Simulation summary

We ran r2SCAN meta-GGA on triclinic NiFeV4O12 (space group P-1) (remark: the magnetic order is undecided) and found that its magnetization M is 0.33 μ_B/atom. We ran r²SCAN+rVV10 on DyGaO3 (space group Pnma) and found that its cell volume per atom is 10.9 Å^3/atom. We ran r2SCAN meta-GGA on the (130) surface of SrCaMgP2 (space group Cmc21) and found that its ionization potential (IP) is 3.58 eV. When antifluorite Rb2O (space group Fm-3m) is calculated with r2SCAN meta-GGA, the cell volume per atom is 25.6 Å^3/atom. Experiment gives it a volume of 25.52 Å³/atom (diffraction). We ran r2SCAN meta-GGA on tetragonal Y5NiS4(001) surface (space group I4/m) (remark: on (001), next to Ni and Y) and found that its final-state energy for NH3 dissociation onto adjacent sites (r2SCAN) is -2.39 eV. We ran r2SCAN meta-GGA on the (40-1) surface of Zr8O2N3 (space group C2/m) and found that its γ_surf is 1.81 J/m2. When Sr3Rh4Ga4 (space group I-43m) is calculated with r2SCAN meta-GGA, the cell volume per atom is 21.1 Å^3/atom. We ran r2SCAN meta-GGA on rhombohedral Zr2CoAl3 (space group R-3m) and found that its energy cost of the most favourable interchange of two atoms of different species is 0.11 eV. When interstitial F in Nb2O3 (space group C2/c) is calculated with r2SCAN meta-GGA (remark: with a doubt in its output, with the framework broken), the single-atom fluorine binding energy in the host is 1.93 eV. We ran r2SCAN meta-GGA on orthorhombic Ba2PdO3 (space group Immm) and found that its cell volume per atom is 17.5 Å^3/atom. Experiment gives it a volume of 17.39 Å³/atom (diffraction). We ran r²SCAN+rVV10, against HSE06's band edges on a Ge dopant on a N site in monoclinic zinc azide (space group P21/c) and found that its donor ionization energy ΔE_D from the conduction band edge is 2.23 eV, its acceptor energy level E_A measured from the top of the valence band is 2.98 eV, its deepest defect level measured from the nearest band edge is 2.23 eV, its defect luminescence band maximum is 2.08 eV and its classical barrier for nonradiative carrier capture is 1.19 eV. We ran r²SCAN+rVV10 on tetragonal LiEu2Hg (space group P4/mmm) and found that its max. atomic moment is 6.97 μB, its μ_0M_s is 0.00 T, its abs((N_↑ − N_↓)/(N_↑ + N_↓)) at E_F is 0.00 % and its energy of the lowest non-ferromagnetic order relative to the ferromagnetic state is -26 meV per magnetic atom. We ran r2SCAN meta-GGA on tetragonal Fe6CoAl(100) surface (space group P4/mmm) and found that its γ_surf is 2.42 J/m2. We ran HSE06 hybrid DFT on orthorhombic PbDyCuSe3 (space group Pnma) (remark: without spin-orbit coupling) and found that its HSE06 hole complexity factor is 3.1, its smallest principal hole effective mass (HSE06) is 0.64 mₑ, its HSE06 hole effective mass along the heaviest direction is 1.77 mₑ, its smallest HSE06-calculated vertical energy distance from the hole band to the next band near the VB edge is 0.00 eV, its assured valence-band Fermi surface complexity factor N_v*K* from HSE06 is 3.1 and its assured valence-band density of states effective mass at the HSE06 level is 2.20 mₑ. When CaCoO3 (space group Cmcm) is calculated with r2SCAN meta-GGA, the calculated density is 4.94 g/cm³, the E_compound − E_competing phases is 50 meV atom⁻¹, the cohesive energy (E_coh) is 5.05 eV/atom and the electronic density of states at the Fermi level N(E_F) is 0.25 per eV per atom. When a neutral O monovacancy in trigonal BaCo2(PO4)2 (space group P-3) (under oxygen-rich conditions) is calculated with r²SCAN+U, the formation enthalpy is 4.35 eV. When the (110) surface of BeTe (space group F-43m) is calculated with HSE06, as a correction to r²SCAN+rVV10, the IP_HSE06 is 5.65 eV and the HSE06 electron affinity of the most stable surface is 2.98 eV. We ran r2SCAN meta-GGA on triclinic Pd15MoSe32 (space group P-1) and found that its formation energy from the elements is -0.30 eV/atom. When orthorhombic ordered CdSe0.2S0.8 (space group Cmc21) is calculated with r²SCAN+rVV10, the calculated E_g (direct) is 1.49 eV. We ran HSE06 hybrid DFT on rhombohedral strontium phosphide (space group R-3) and found that its cell volume per atom is 35.9 Å^3/atom. We ran HSE06 hybrid DFT on monoclinic Ra8Ga8O19 (space group C2/m) and found that its calculated E_g is 2.40 eV. We ran band alignment (HSE06, as a correction to r²SCAN+rVV10) on monoclinic CsNbSBr4(100) surface (space group C2) and found that its HSE06 barrier height min(Φ_e, Φ_h) from TiO2 (rutile) is -0.81 eV, its hole barrier Φ_h from rutile TiO2 at the HSE06 level is -0.81 eV and its CBO with respect to rutile TiO2 (HSE06, lowest-energy surface) is 0.13 eV. When monoclinic NaSbS2 (space group C2/c) is calculated with r2SCAN meta-GGA, the formation energy from the elements is -0.81 eV/atom. When monoclinic CrPSe3 (space group C2/m) is calculated with r²SCAN+rVV10 (remark: the magnetic order is undecided), the magnetization M is 0.60 μ_B/atom.